DFT results

Crystal & Space group & System & lab value & Theory & Theoretical smallest direct gap [eV] \\
\hline
GaNbO4 & I-4 & - & - & WC & 4.951 \\
beta-cristobalite SiO2 & I-42d & +3% biaxial strain in the (110) plane & unstrained SiO2 (P42/mnm): optical gap 8.75 eV (single crystal, 290 K, optical absorption threshold) & GGA-PBEsol & 5.588 \\
BaSeBr & Immm & -4.5% uniaxial strain along [010] & - & HSE & 2.706 \\
K₂YBiS₄ & P2/m, #10 & +0.75% [100] uniaxial strain & - & evGW0@PBEsol & 3.338 \\
MgHgCdS₃ & Imm2, #44 & - & - & PBEsol+D3 & 0.930 \\
Cs₂LiAuF₆ & I4/mmm, #139 & +2.25% [110]/[001] shear strain & - & DD-r²SCANH & 6.328 \\
KLi₂F₃ & Immm, #71 & biaxially strained by +0.8% in the (010) plane & - & evGW0@PBEsol & 11.69 \\
ZnO₂ (zinc dioxide) & Pa-3, #205 & - & - & HSE & 4.584 \\